[PBE] Hf3ZnN [Pm-3m]: atomic volume = 17.0 Å3/atom
[r2SCAN] PtZrSi [P6̄2m]: total magnetic moment per atom = 0.00 μ_B/atom
[r2SCAN] Cu₃KO₂ [C2/c]: heat of formation = -0.75 eV atom⁻¹
[r2SCAN] CoNiCa₂N₂ [Pmmm]: largest local moment = 1.38 μ_B, saturation magnetic polarisation J_s = 0.00 T, energetic preference for ferromagnetism over the lowest-lying alternative ordering = -142 meV per magnetic atom
[r2SCAN+U] MoCrOF₄ [P1̄]: atomic volume = 12.0 Å3/atom
[r2SCAN] FeCa₆N₅ [P6₃/mcm] (remark: the magnetic order is undecided): total magnetic moment per atom = 0.00 μ_B/atom
[r2SCAN+rVV10] Cs2AgPS4 [P-1]: atomic volume = 28.8 Å3/atom
[r2SCAN+rVV10] MnCuRbTe₂ [Cmme]: largest local moment = 4.16 μ_B, saturation magnetic polarisation J_s = 0.00 T, energetic preference for ferromagnetism over the lowest-lying alternative ordering = -204 meV per magnetic atom
[r2SCAN+U] RhNi₆O₈ [Fm3̄m]: total magnetic moment per atom = 0.07 μ_B/atom
[a learned potential (on structures that it relaxed and DFT didn't)] Li₂GeO₃ [Cmc2₁], ion: Li, by: vacancy, directions: 1: lithium vacancy migration energy E_m (machine-learning interatomic potential) = 0.30 eV
[r2SCAN] Li3MnH6 [P21/c]: calculated density = 1.76 g/cc, crystal binding energy relative to isolated atoms = 2.46 eV atom⁻¹
[r2SCAN] CuYO₃ [R3̄c]: total magnetic moment per atom = 0.00 μ_B/atom
[rev-vdW-DF2] BiLiTe₂ [R3̄m]: heat of formation = -0.53 eV atom⁻¹
[r2SCAN+rVV10] KRbS [Pnma]: total magnetic moment per atom = 0.00 μ_B/atom
[r2SCAN] PtBa₂H₄ [I4/mmm]: total magnetic moment per atom = 0.00 μ_B/atom
[r2SCAN] Ru₂SrGe₂ [Fddd]: atomic volume = 20.5 Å3/atom
[r2SCAN+D4] Bi₇Sb [R3m]: total magnetic moment per atom = 0.00 μ_B/atom
[vdW-DF-cx] Pd4SbTe7 [R3]: heat of formation = -0.32 eV atom⁻¹
[r2SCAN+U] Al₂CoCs₂O₅ [R3̄m]: calculated density = 3.35 g/cc, energy above the convex hull of competing phases = 168 meV per atom
[r2SCAN] CaLiBO₃ [P1̄]: calculated density = 2.65 g/cc, energy above the convex hull of competing phases = 16 meV per atom, crystal binding energy relative to isolated atoms = 5.92 eV atom⁻¹
[r2SCAN] Eu₃B₂O₆ [C2/m]: calculated density = 6.64 g/cc, energy above the convex hull of competing phases = 50 meV per atom, crystal binding energy relative to isolated atoms = 6.26 eV atom⁻¹, D(E_F) = 0.16 per eV per atom [lab value: Eu3B2O6 (rhombohedral, R-3c): density = 6.31 g/cm³ (single crystal)]
[HSE06] Fe₂Mn₃Se₆ [C2]: computed electronic band gap = 1.33 eV
[r2SCAN+rVV10] TlAu3Se2 [R-3m]: atomic volume = 28.6 Å3/atom
[PBE] CsCl-type RuPu [Pm3̄m]: atomic volume = 19.4 Å3/atom [lab value: volume = 19.03 Å³/atom (diffraction)]
[r2SCAN+rVV10] PdAgLiI₆ [R3]: calculated density = 5.75 g/cc, energy above the convex hull of competing phases = 9 meV per atom, crystal binding energy relative to isolated atoms = 2.44 eV atom⁻¹
[r2SCAN] Nb₃CN₂ [P6₃/mcm]: total magnetic moment per atom = 0.00 μ_B/atom
[PBE] AuLi₂K₃Te₃ [P6₃/mmc]: heat of formation = -0.92 eV atom⁻¹
[r2SCAN+U+rVV10] NiO₄H₄ [Aea2]: heat of formation = -0.87 eV atom⁻¹
[PBE] SnScSe₂Cl [Pnma], ISPIN = 1: calculated density = 4.12 g/cc, crystal binding energy relative to isolated atoms = 4.10 eV atom⁻¹
[r2SCAN] ZnCu₂SrOSe₂ [C2], ISPIN = 1: calculated density = 6.11 g/cc, crystal binding energy relative to isolated atoms = 3.85 eV atom⁻¹
[r2SCAN+rVV10] TaNb2WS8 [Cm]: total magnetic moment per atom = 0.08 μ_B/atom
[a test of r2SCAN's magnetic order (no splitting calculated)] CuOHF [P2₁/c]: average altermagnetic spin splitting (HSE06) = 0.000 eV